At the r2SCAN+rVV10 level, the Li-Hf-Pd-Tl compound LiHfPdTl in F-43m shows a V/N of 17 Å3/atom. According to GGA-PBE, cesium europium telluride (Cs6EuTe4) in P-43m has a V/N of 64 Å3/atom. As measured, LiSiBO4 (I-4) has a volume of 9.29 Å³/atom (diffraction). At the r²SCAN level, LiSiBO4 in I-4 shows a V/N of 9 Å3/atom. Measurements on Rb2AgNbS4 (Fddd) find a volume of 29.60 Å³/atom (diffraction). According to r²SCAN, Rb2AgNbS4 in Fddd has a V/N of 30 Å3/atom. According to r²SCAN, zinc chromium tungsten oxide (ZnCrWO7) in P2_1 has a V/N of 16 Å3/atom. At the r2SCAN+U level, iron palladium fluoride (FePdF6) in C2/m shows a V/N of 18 Å3/atom. At the r2SCAN+rVV10 level, cesium silver sulfide (Cs3AgS2) in R-3c shows a V/N of 40 Å3/atom. At the r2SCAN+rVV10 level, TaBr4 in C2/m shows a V/N of 29 Å3/atom. At the r²SCAN level, Ir2RuSi in Pnma shows a V/N of 14 Å3/atom. According to r2SCAN+U, magnesium nickel cobalt oxide (MgNiCo3O8) in R3m has a V/N of 10 Å3/atom. At the r²SCAN level, Li5Mg3MoO8F in R3 shows a V/N of 9 Å3/atom. At the r2SCAN+U level, cobalt iron oxide (CoFeO3) in C2/m shows a V/N of 11 Å3/atom.